Within DFT-LDA, monoclinic ordered Sn₀.₂₅Ge₀.₇₅Se [Pm] (remark: without LO-TO splitting) is found to have a maximum zone-center phonon frequency (no LO-TO splitting) of 217 cm⁻¹.
Within GGA-PBEsol, rhombohedral AsS₃Sb₃ [R3m] is found to have a directionally averaged hole effective mass (harmonic mean) of 1.046 m_e.
rhombohedral CrO₃Ti [R32] was studied in GGA-PBE (remark: doubtful), where its density of states N(E) averaged over approximately EF ± 0.2 eV equals 0.284 states/eV per atom and its spin polarization near the Fermi level equals -84.25 %.
Within r²SCAN, AlCu [R-3m] (+0.5% biaxial strain in the (10-10) plane) is found to have a density of states N(E) averaged over approximately EF ± 0.2 eV of 0.297 states/eV per atom.
Within GGA-PBE, monoclinic ordered In₀.₂₅Ga₀.₇₅N [Pm] (under uniaxial strain of +2% in the [010] direction) is found to have a lowest zone-center optical phonon frequency (negative if imaginary) of 105.2 cm⁻¹.
tetragonal O₆SnSr₂Ti [P4/mmm] (P4/mmm atomic arrangement with 67% mixed pairs) was studied in r²SCAN0 (remark: doubtful: it includes the strain energy of another functional's geometry), where its total energy with respect to the Fm3̄m-ordered phase equals 7.227 meV/atom.
Co2FeAl [Fm-3m] was studied in GGA-PBE (remark: doubtful: it includes the strain energy of another functional's geometry), where its ΔHf equals -0.36 eV atom⁻¹. In experiments on Co2FeAl (alloy, Pm-3m), the formation enthalpy is -90 kJ/mol, or -0.2332 eV/atom (298 K, high-temperature direct synthesis calorimetry).
Within PET-MAD-S 1.6 (machine-learned potential), tetragonal PbS₅Sn₄ [I4/mmm] (remark: without LO-TO splitting) is found to have a maximum zone-center phonon frequency (no LO-TO splitting) of 223 cm⁻¹.
Within revTPSS, rhombohedral aluminium oxide (Al₂O₃) [R3m] (under biaxial strain of +1.5% in the (0001) plane, other dimensions fixed) is found to have a computed bandgap of 3.81 eV. As measured, unstrained Al2O3 (phase not stated) has a band gap of 8.8 eV.
Within PBE+D3(BJ), monoclinic AlInSe₃ [Cm] (keeping the InAlS₃ lattice) is found to have a density of states N(E) averaged over approximately EF ± 0.2 eV of 0.155 states/eV per atom.
cubic In₄N₃P [P4̄3m] was studied in GGA-PBE (remark: without LO-TO splitting), where its maximum zone-center phonon frequency (no LO-TO splitting) equals 467 cm⁻¹.
tetragonal Al₂BaHfO₆ [P4/mmm] was studied in r²SCAN, where its ΔHf equals -3.13 eV atom⁻¹.
tetragonal CaO₇Sr₂Ti₂ [I4mm] was studied in vdW-DF-cx, where its CBM effective mass equals 0.59 m_e.
YScInN3 [P3m1] (+3% biaxial strain in the (0001) plane) was studied in HSE, where its computed direct gap Eg,dir equals 2.964 eV.
Within GGA-PBE, monoclinic sodium ferrite (NaFeO₂) [C2/m] (-0.5% equibiaxial strain in (100)) is found to have a largest single-site spin moment (m_max) of 3.790 Bohr magnetons, an E(ε) − E(0) of 0.438 meV/atom and a direction-averaged in-plane stress σip (positive for tension) of -1.057 GPa. Experimentally, unstrained NaFeO2 (β, Pna21) has an ordered moment of 4.2 μB (for Fe, 290 K).
monoclinic ordered Sc₀.₇₅In₀.₂₅N [C2/m] was studied in DFT-LDA, where its directionally averaged hole effective mass (harmonic mean) equals 0.554 m_e.